When unstrained FeB (Pnma) is measured, the saturation moment per atom is 0.56 μB (extrapolated to 0 K).
Q: What does LDA give for B27 iron monoboride (+2.4% isotropic strain within the (001) plane)?
A: The net magnetic moment μ is 0.56 Bohr magnetons per atom.

Task: estimate the LDA result for a two-dimensional crystal of CrPTe4.
Answer: net magnetic moment μ 0.45 Bohr magnetons per atom

In the lab, unstrained Fe4MnB2P (alloy, tetragonal Cr5B3 type, I4/mcm) shows a saturation moment per atom of 0.9387 μB (5 K, SQUID magnetometry).
Q: What does PBEsol give for Fe4MnB2P [I4/mcm] (-4.5% isotropic strain within the (100) plane)?
A: The net magnetic moment μ is 0.86 Bohr magnetons per atom.

Q: What does PBE+U give for BaCr2Ga2O7 [C2/c]?
A: The net magnetic moment μ is 0.50 Bohr magnetons per atom.

Task: estimate the PBE+U result for CrWBa2O6 [I4/mmm].
Answer: net magnetic moment μ 0.00 Bohr magnetons per atom

When unstrained SrRuO3 (orthorhombic perovskite, Pnma) is measured, the saturation moment per atom is 0.28 μB.
Task: estimate the r2SCAN result for SrRuO3 [I4/mcm] (+1% biaxial strain in the (110) plane).
Answer: net magnetic moment μ 0.41 Bohr magnetons per atom

Task: estimate the WC result for double perovskite OsZnBa2O6.
Answer: net magnetic moment μ 0.20 Bohr magnetons per atom

Task: estimate the HSE03 result for Ba2CoMoO6 [Fm-3m] (at 5 GPa).
Answer: net magnetic moment μ 0.30 Bohr magnetons per atom

In experiments on MnNi3 (Pm-3m), the saturation moment per atom is 1.02 μB (atomically ordered).
Q: What does LDA give for L12 MnNi3 [Pm-3m]?
A: The net magnetic moment μ is 1.09 Bohr magnetons per atom.

Q: What does PBEsol give for huntite-type Fe3LaB4O12 (-0.75% isotropic strain within the (0001) plane) (remark: not the ground state)?
A: The net magnetic moment μ is 0.75 Bohr magnetons per atom.

Task: estimate the PBE result for TiKOS [Pmm2].
Answer: net magnetic moment μ 0.25 Bohr magnetons per atom

Q: What does PBEsol give for Sn2Fe3Ti3 [P-6m2] (using the Mn3Fe3Sn2 cell parameters)?
A: The net magnetic moment μ is 0.33 Bohr magnetons per atom.

Task: estimate the PW91 result for IrCo2Al [P4/mmm] (remark: doubtful).
Answer: net magnetic moment μ 0.16 Bohr magnetons per atom

Q: What does PW91 give for NbRuSr2O6 [P4/mmm] (+2% axial strain along [110] at fixed cross-section)?
A: The net magnetic moment μ is 0.13 Bohr magnetons per atom.

Task: estimate the LDA result for CuVI2F [P2/m].
Answer: net magnetic moment μ 0.59 Bohr magnetons per atom

Q: What does PBE give for VO2(B) [C2/m] (-0.8% biaxial strain in the (001) plane)?
A: The net magnetic moment μ is 0.33 Bohr magnetons per atom.